Computed values

Compound	Space group	measured	Method	Calculated band gap [eV]
InCdAsTe	Pmn21	-	r2SCAN+rVV10	0.40
B2 TlLa	-	-	r2SCAN+rVV10	0.00
LiGdMg2Mo6O16	P3m1	-	r2SCANh	2.44
Gd7Ti5O20	Pmc21	-	HSE06	2.62
LuGeSe3	P-31c	-	HSE06+D3	2.00
LiNa3P4O12	C2	-	HSE06	7.38
PtNiTi2	Pmmn	-	r²SCAN	0.00
GeSbSe	C2/m	-	r2SCAN+rVV10	0.21
Mg13BeSn13SiP28	C2	-	r2SCANh	2.36
TaScSr2O6	P21/c	-	PBE0	5.90
Al2Fe3Si3	P-4n2	Al2Fe3Si3 (P-1): band gap 0.18 eV (polycrystal, Arrhenius plot of resistivity)	r²SCAN	0.47
CaSiN2	Pca21	CaSiN2 (Pbca): optical gap 4.5 eV (at an unstated temperature, by diffuse reflectance)	HSE06	4.11